First-principles data

CsCl-type TlI [Pm-3m] | PBE0 | calculated least direct gap 3.26 eV | calculated band gap with spin-orbit coupling 2.07 eV | density 7.13 g/cm³ | energy above competing phases 41 meV/atom [measured: density 7.45 g/cm³ (cubic, calculated from unit cell); TlI (Cmcm): band gap 2.87 eV (single crystal, 2 K, polarised reflectance), band gap 2.79 eV]
NiRh2Se4 [C2/m], (30-1) surface | r2SCAN+rVV10 | work function 5.3 eV
hexagonal BaZnSn [P6$_{3}$/mmc, no. 194] | r2SCAN meta-GGA | density 5.61 g/cm³ | energy above competing phases -22 meV/atom | cohesive energy 2.89 eV/atom | states at Fermi level 0.16 per eV per atom
monoclinic Ba$_{2}$GeP$_{2}$ [P2$_{1}$/c, no. 14] | G0W0@r2SCAN (with r2SCAN's spin-orbit coupling added) | calculated least direct gap by G0W0 with spin-orbit coupling 1.31 eV | calculated excess of the least direct gap over the band gap by G0W0 with spin-orbit coupling 0.24 eV
cubic In$_{2}$Ti$_{2}$O$_{7}$ [Fd-3m, no. 227] | HSE06 hybrid DFT | calculated least direct gap 2.28 eV | density 5.96 g/cm³
tetragonal VNi$_{15}$Al$_{4}$ [P4/mmm, no. 123] | r2SCAN meta-GGA | volume 11 Å³ per atom
ThCr2Si2-type LaCo$_{2}$P$_{2}$ [I4/mmm, no. 139] | r2SCAN meta-GGA | volume 16 Å³ per atom
chalcopyrite copper gallium telluride, temperature: 600, bands: hse06, carriers: holes, doping: 19 | AMSET without the carriers' screening of phonons (r2SCAN's bands fitted to HSE06's, without spin-orbit coupling) | share of polar phonons in the pure crystal's scattering of holes at 600 K 85 % | rate at which polar phonons scatter holes in the pure crystal at 600 K 39.7 per ps | conductivity with 10¹⁹ holes per cm³ at 600 K by AMSET 90 S/cm | Seebeck coefficient with 10¹⁹ holes per cm³ at 600 K by AMSET 438 μV/K
tetragonal Ta$_{8}$Mo [I4/mmm, no. 139] | Ziman's formula (on r2SCAN's electron-phonon coupling, with PBEsol's spin-orbit correction) | rise of the phonon-limited resistivity with temperature at 300 K in r2SCAN, with any correction for spin-orbit coupling 0.351 % per K
monoclinic Ga$_{5}$P$_{3}$Se$_{3}$ [Cc, no. 9] | r2SCAN+rVV10 | calculated band gap 1.7 eV
rhombohedral Ti$_{8}$C$_{5}$ [R-3m, no. 166] | phonons alone in r2SCAN, at 300 K | mean free path of electrons at 300 K in r2SCAN 9.5 nm
SrAl4O7 [C2/c] | HSE06 hybrid DFT | energy of formation -3.2 eV per atom
orthorhombic ZnSiAsP(101) surface [I2$_{1}$2$_{1}$2$_{1}$, no. 24] | r2SCAN+rVV10 | surface energy 1.1 J/m²
cubic CuMg$_{3}$O$_{4}$ [Pm-3m, no. 221] | r2SCANh | volume 9 Å³ per atom
Zr3Ti3N [Fd-3m] | r2SCAN meta-GGA | energy of formation -0.5 eV per atom
cubic Ca$_{2}$AuIn [Fm-3m, no. 225], spin-orbit: if heavy | Eliashberg theory (on r2SCAN's linear response, with PBEsol's spin-orbit correction) | superconducting temperature by isotropic Eliashberg theory in r2SCAN, with any correction for spin-orbit coupling 1.0 K | superconducting temperature by anisotropic Eliashberg theory in r2SCAN, with any correction for spin-orbit coupling 1.1 K | electron-phonon coupling λ in r2SCAN, with any correction for spin-orbit coupling 0.62 | logarithmic mean energy of the phonons that couple in r2SCAN, with any correction for spin-orbit coupling 5.2 meV | Sommerfeld coefficient γ in r2SCAN, with any correction for spin-orbit coupling 8.11 mJ/(mol K²) | London penetration depth without defects in r2SCAN, with any correction for spin-orbit coupling 41 nm
monoclinic Mn$_{2}$VO$_{5}$ [C2/c, no. 15] | r2SCAN meta-GGA | density 4.11 g/cm³ | energy above competing phases 29 meV/atom | cohesive energy 5.44 eV/atom
cubic Y$_{2}$Mn$_{2}$O$_{7}$ [Fd-3m, no. 227] | r2SCAN+U | free path beyond which half of the heat is carried at 300 K by the Boltzmann equation in r2SCAN+U 43.5 nm | share of the heat-carrying phonons' scattering that is by four-phonon collisions at 300 K by the Boltzmann equation in r2SCAN+U 15.0 %
orthorhombic Sc$_{2}$SbSe [Pmmn, no. 59] | r2SCAN meta-GGA | bulk modulus 75 GPa
BaAl2Te4 [P4/nbm], bands: hse06, direction: fastest, kelvin: 300, field: 100, length: 50, screening: 0.069 | ensemble Monte Carlo (on r2SCAN's valleys corrected by HSE06, with an input set by hand) (remark: with an input chosen by hand) | mean velocity of electrons over their first 50 nm at 100 kV/cm 1.13 10⁷ cm/s | electron mobility along the field by Monte Carlo 160 cm²/(V s)
tetragonal Zn$_{4}$O$_{3}$Se [I-42m, no. 121] | full matrix elements in PBEsol, on HSE06's bands | electron mobility from full matrix elements 630 cm²/(V s)
orthorhombic ordered GeSe$_{0.5}$S$_{0.5}$ [Pmc2$_{1}$, no. 26] | perturbation theory (r2SCAN) | electronic permittivity, as AMSET was given it 11.8
Hg3SeS2 [Cc], (010) surface | r2SCAN meta-GGA | ionization potential 5.7 eV
monoclinic GeSi$_{2}$Te$_{6}$ [C2/c, no. 15] | phonons at Γ and the response to a field (r2SCAN+rVV10) | static permittivity, as AMSET was given it 12.5 | polar phonon's effective energy 16 meV